DFT results

Tl3TaS4 (space group I-43m); HSEsol; theoretical direct gap Eg^dir 3.19 eV; theoretical density 6.89 g/cm3; ΔE vs. competing phases -21 meV/atom; vs measured: band gap 2.6 eV
Cs2TiSe3 (space group C2/m); GGA-PBE; theoretical direct gap Eg^dir 1.17 eV
Br₃LiRb₂ (space group Cmcm, No. 63); HSE; theoretical direct gap Eg^dir 5.56 eV
Sb₂SeTe₂ (space group R3m, No. 160); HSE; theoretical direct gap Eg^dir 0.73 eV; vs measured: Sb2SeTe2 (alloy, R-3m): band gap 0.42 eV (98 K, FTIR)
ErI3 (space group R-3); HSE (remark: 4f levels left out); theoretical direct gap Eg^dir 4.02 eV
lithium orthoantimonate (space group P2/c, No. 13); HSE; theoretical direct gap Eg^dir 5.30 eV
BrI₅PdRb₂ (space group Fmm2, No. 42); HSE; theoretical direct gap Eg^dir 1.15 eV
HIrO₂ (space group Pnnm, No. 58); HSE; theoretical direct gap Eg^dir 3.45 eV
lead bismuth oxyiodide (space group C2/m, No. 12); HSE; theoretical direct gap Eg^dir 2.85 eV; theoretical density 8.37 g/cm3; ΔE vs. competing phases -39 meV/atom
AuSeTl (space group Cmcm, No. 63); GGA-PBE; theoretical direct gap Eg^dir 0.62 eV
GeI₂La₂ (space group R3̄m, No. 166); HSE; theoretical direct gap Eg^dir 0.76 eV
yttrium orthovanadate (space group P4/nbm, No. 125), no spin; GGA-PBE; theoretical direct gap Eg^dir 2.23 eV; vs measured: YVO4 (I41/amd): band gap 3.8 eV
lithium manganese(III) oxide (space group P2₁/c, No. 14); r2SCAN+U; theoretical direct gap Eg^dir 1.73 eV
AgBiI₂Te (space group P3m1, No. 156); HSE; theoretical direct gap Eg^dir 1.03 eV
FeNa₂O₄Ru (space group P2/m, No. 10); r2SCAN+U; theoretical direct gap Eg^dir 0.24 eV
tin(II) bromide (space group C222₁, No. 20); HSE; theoretical direct gap Eg^dir 2.70 eV; vs measured: SnBr2 (Pnma): band gap 3.4 eV (powder, 300 K, diffuse reflectance)
LuYTaVO8 (space group P2); HSE; theoretical direct gap Eg^dir 3.94 eV
Ba₂O₆PaY (space group R3̄, No. 148); HSE; theoretical direct gap Eg^dir 5.53 eV
KLa₂NiO₅ (space group P2₁/c, No. 14); r2SCANh; theoretical direct gap Eg^dir 2.05 eV; theoretical density 5.66 g/cm3
sodium hexachloromolybdate(III) (space group P3̄1c, No. 163); r2SCAN+U; theoretical direct gap Eg^dir 3.90 eV
RbFe2Te3 (space group Cmcm); r2SCAN+rVV10; theoretical direct gap Eg^dir 0.84 eV
Mg₇S₁₀Y₂ (space group C2/m, No. 12); HSE; theoretical direct gap Eg^dir 3.39 eV
Li2AuF5 (space group I4/mcm); HSE; theoretical direct gap Eg^dir 4.00 eV; theoretical density 4.19 g/cm3
CsMnSe₃Sm (space group Cmcm, No. 63); r2SCAN+rVV10 (remark: 4f levels left out); theoretical direct gap Eg^dir 2.07 eV
HfO₆SbY (space group P312, No. 149); HSE; theoretical direct gap Eg^dir 5.21 eV
Li2AgLuCl6 (space group C2); r²SCAN; theoretical direct gap Eg^dir 4.21 eV
BrCTa (space group P3m1, No. 156); HSE; theoretical direct gap Eg^dir 2.37 eV
CsInBiSb (space group Cmme); HSE; theoretical direct gap Eg^dir 1.32 eV
K₂NaSb (space group Fm3̄m, No. 225); r2SCAN+rVV10; theoretical direct gap Eg^dir 0.87 eV
CuFeO2 (space group Pna21); r²SCAN; theoretical direct gap Eg^dir 0.99 eV
C₂Cl₄F₂ (space group C2/m, No. 12); HSE; theoretical direct gap Eg^dir 6.64 eV
BLiO₃Zn (space group P6̄, No. 174); HSE; theoretical direct gap Eg^dir 5.26 eV